First-principles data

Compound	Symmetry	Case	measured	Functional	Remark	Enthalpy of formation [eV per atom]
SnSSe	-	sheet	-	SevenNet-l3i5 (machine-learned potential)	-	-0.35
Ge2Si3C5	Cm	-	-	PET-OMat-S (machine-learned potential)	-	-0.01
intermetallic SrIn2	P6/mmm	-	-	PET-MAD-S 1.6 (machine-learned potential)	-	-0.57
niobium tungsten titanium selenide (NbW2TiSe8)	Pmm2	-	-	MS2	doubtful: it includes the strain energy of another functional's geometry	-0.73
SrCaCu2Bi4	P4mm	-	-	rSCAN	doubtful: it includes the strain energy of another functional's geometry	-0.41
intermetallic TaNb3Co12	Pmm2	-	-	LDA	doubtful: it includes the strain energy of another functional's geometry	-0.27
Cd2SeS	P63mc	-	-	PBEsol	-	-0.58
zirconium tin oxide (ZrSn3O8)	P3m1	-	-	r²SCAN	doubtful: it includes the strain energy of another functional's geometry	-1.88
GePbCSn	P3m1	-	-	SevenNet-0 (machine-learned potential)	-	0.63
NbSi3C2Ge2	P3m1	-	-	SevenNet-l3i5 (machine-learned potential)	doubtful: it includes the strain energy of another functional's geometry	0.12
CrMoO6	P4/n	-	-	revPBE	doubtful: it includes the strain energy of another functional's geometry	-1.56
Hg2Pb2SeTe3	Pm	-	-	SCAN	doubtful: it includes the strain energy of another functional's geometry	-0.25
lead zirconium oxide (PbZrO3)	Pnma	-	-	PW91	doubtful: it includes the strain energy of another functional's geometry	-2.53
indium vanadium nitride (In3V3N8)	P-6	-	-	PET-OMAD-S (machine-learned potential)	-	-0.31
NbTaCN	P-6	-	-	PBEsol	-	-0.79
intermetallic AgAu6Sn5	P3m1	-	-	LDA	doubtful: it includes the strain energy of another functional's geometry	0.05
GaN	P63/mmc	-	GaN (P63mc): formation enthalpy -100 kJ/mol	PW91	-	0.12
Ge3Sb4	P63/m	-	-	PET-MAD-S 1.6 (machine-learned potential)	-	0.31
lead selenide (PbSe)	Cmcm	-	PbSe (Fm-3m): formation enthalpy -102.9 kJ/mol, or -0.5332 eV/atom (298 K)	r²SCAN+rVV10	-	-0.64
TiZrHfGeO8	I-4	-	-	TPSS	doubtful: it includes the strain energy of another functional's geometry	-3.00
Sc2Os2O7	Fd-3m	-	-	SCAN	doubtful: it includes the strain energy of another functional's geometry	-2.23
TaPbSe2	P-6m2	-	-	PBE	doubtful: it includes the strain energy of another functional's geometry	-0.65
HFeSe2	Pnnm	-	-	PW91	doubtful: it includes the strain energy of another functional's geometry	-0.06
NaLiTaNbO6	C2	-	-	PBE	-	-2.60
Li3PTe4	I-42m	-	-	PW91	doubtful: it includes the strain energy of another functional's geometry	-0.49
Dy4Co13C4	Cmmm	-	-	PBE	-	-0.17
InAlN2	I-42d	-	-	PET-OMAD-S (machine-learned potential)	-	-0.73
strontium hafnium zirconium oxide (Sr2HfZrO6)	P4/mbm	-	-	LDA	-	-3.92
indium gallium arsenide (InGa2As3)	P3m1	-	-	PET-OMat-S (machine-learned potential)	-	-0.27
Li3In	I4/mmm	-	-	rSCAN	doubtful: it includes the strain energy of another functional's geometry	-0.28
Mg2Bi2O7	C2/m	-	-	r²SCAN	-	-1.53
Ga4Te2SeS	P3m1	-	-	PBE+D4	doubtful: it includes the strain energy of another functional's geometry	-0.43